Calculated properties

ordered ZrCd₀.₅Zn₀.₅Al₂ (space group P4/mmm, No. 123)
functional: r²SCAN
theoretical band gap: 0.00 eV

ordered Sr₀.₅Ca₀.₅TeO₃ (space group P2₁/c, No. 14)
functional: DD-r2SCANH with spin-orbit coupling
theoretical band gap: 5.87 eV

K2PtBr4 (space group P4/mmm)
functional: HSE
theoretical band gap: 2.72 eV

Bi2SeS2 (space group R-3m)
functional: HSE
theoretical band gap: 1.35 eV

TiMg₂S₄ (space group Cmmm, No. 65), start: r²SCAN
functional: GW (G₀W₀@r2SCAN)
theoretical band gap: 1.79 eV

Cd₂BaP₂ (space group P3̄m1, No. 164)
functional: HSE
theoretical band gap: 1.49 eV
measured: band gap = 1.46 eV (powder, photoluminescence)

Ta₂CuLiO₆ (space group R3, No. 146)
functional: HSE
theoretical band gap: 2.74 eV

KYGeS4 (space group P21)
functional: HSE
theoretical band gap: 3.45 eV
measured: band gap = 3.15 eV

RbInC₂O₆ (space group R3̄, No. 148)
functional: HSE
theoretical band gap: 5.30 eV

SnSb2Te (space group R-3m)
functional: r²SCAN
theoretical band gap: 0.00 eV

PtY₂Se₂ (space group P3̄m1, No. 164)
functional: r²SCAN
theoretical band gap: 0.68 eV

Os₂Zr (space group Fd3̄m, No. 227)
functional: r²SCAN
theoretical band gap: 0.00 eV
measured: Os2Zr (C14, P63/mmc): band gap = 0 eV (a metal, no gap)

fergusonite LaNbO4 (space group C2/c)
functional: DD-r2SCANH with spin-orbit coupling
theoretical band gap: 6.12 eV
measured: band gap = 4.35 eV (monoclinic fergusonite, powder, UV-vis diffuse reflectance)

Sr2NiH6 (space group I4/mmm)
functional: r²SCAN
theoretical band gap: 0.34 eV

MnKP (space group P4/nmm, No. 129)
functional: HSE
theoretical band gap: 2.05 eV

InCaSeBr₃ (space group P3m1, No. 156)
functional: HSE
theoretical band gap: 2.55 eV

tin monoxide (space group P2₁3, No. 198)
functional: HSE
theoretical band gap: 2.81 eV
measured: SnO (P4/nmm): band gap = 0.7 eV (indirect, optical absorption)

Al₂BeC₂ (space group P6₃/mmc, No. 194)
functional: r²SCAN
theoretical band gap: 0.20 eV

calcium thiocyanate (space group P4̄2₁m, No. 113), start: r²SCAN
functional: GW (G₀W₀@r2SCAN)
theoretical band gap: 5.82 eV

Zn4TiSnO8 (space group Pmc21)
functional: PBE0
theoretical band gap: 4.15 eV

Pt₅MgSi (space group P4/mmm, No. 123)
functional: r²SCAN
theoretical band gap: 0.00 eV

WCdCa₂O₆ (space group P2₁/c, No. 14)
functional: DD-r2SCANH with spin-orbit coupling
theoretical band gap: 5.20 eV

B-vanadium pentoxide
functional: HSE
theoretical band gap: 2.64 eV
measured: V2O5 (Pmmn): band gap = 2.23 eV

Tm₂PbSe₄ (space group Pnma, No. 62)
functional: r2SCAN+rVV10
remark: 4f levels left out
theoretical band gap: 1.96 eV